| formula | space group | case | theory | remark | calculated band gap [eV] | measured |
|---|---|---|---|---|---|---|
| InNi3Sn2 | P6/mmm | -1.5% biaxial strain in the (0001) plane | WC | - | 0.00 | - |
| Co4NiTa | F-43m | - | optB86b-vdW | - | 0.00 | - |
| F3Sb | Ama2 | at 2 GPa | evGW0@r2SCAN | doubtful: the step to a band edge, which was taken from another method's bands, may not hold here | 7.26 | F3Sb (Ama2) at ambient pressure: optical gap = 4.3 eV (UV-vis-NIR absorption edge) |
| CuRhScZr | F-43m | at 12 GPa | HSE06 | - | 0.00 | - |
| B2TaW2 | P4/mbm | - | LAK | - | 0.00 | - |
| O7Sr2Ta2 | Cmcm | at 15 GPa | PBEsol | - | 2.77 | O7Sr2Ta2 (Cmcm) at ambient pressure: band gap = 4.6 eV |
| B4NiW3 | Cm | +5.4% shear strain between [100] and [010] | HISS | - | 0.00 | - |
| Bi2FO4Sc | C2/m | - | HSE06 | - | 3.58 | - |
| CdMg4O6Zn | C2/m | - | DD-RSH-CAM | - | 5.57 | - |
| zinc-blende HgTe | - | +3% uniaxial strain along [111] | optPBE-vdW | - | 0.00 | unstrained HgTe (F-43m): band gap = 0.0 eV (300 K) |
| Cd3STe3Zn | R3m | +1.5% biaxial strain in the (11-20) plane | HSE06 | - | 1.02 | - |
| Mg3S2Te4Zn3 | P3m1 | on the lattice of Cd3Zn3S2Te4 | HISS | - | 1.78 | - |